Computed values

Q: What does SevenNet-l3i5 (machine-learned potential) give for a neutral oxygen vacancy (site 1 of 2) in O2Si (I-4, No. 82) (O-rich limit, 36-atom supercell) (remark: doubtful)?
A: The defect formation enthalpy ΔHf is 5.26 eV.

Task: estimate the PBEsol result for 3C-AlN.
Answer: volume per atom 10.6 Å^3/atom
Experimentally, AlN (P63mc) has a volume of 10.43 Å³/atom (diffraction).